Simulation summary

r2SCAN+U run on Mg7NiO8 in #123 finished: net moment = 0.00 μB/atom
r²SCAN run on Fe3N2 in Pbcm finished: net moment = 0.00 μB/atom
r2SCAN+rVV10 run on CaEuI4 in #10 finished: net moment = 1.17 μB/atom
r²SCAN run on Ca2NiO4 in I4/mmm finished: net moment = 0.01 μB/atom
r²SCAN run on 6H-BaRuO3 in #194 finished: net moment = 0.40 μB/atom; vs observed: BaRuO3 (3C cubic perovskite, Pm-3m): saturation moment per atom 0.16 μB
r²SCAN run on BaMn4O8 in I4/m finished: net moment = 0.00 μB/atom
r²SCAN run on Cr2ZrTaO8 in Cmmm finished: net moment = 0.42 μB/atom
r²SCAN run on Sr2CuSi2O7 in P-421m finished: net moment = 0.00 μB/atom
r2SCAN+rVV10 run on Gd2C2BrCl in #8 finished: net moment = 0.00 μB/atom
r²SCAN run on TlNiO3 in #62 finished: net moment = 0.20 μB/atom
r2SCAN+U run on wolframite-type NiMoO4 in #13 finished: net moment = 0.00 μB/atom
r2SCAN+U run on Co3Sb4O6F6 in #146 finished: net moment = 0.00 μB/atom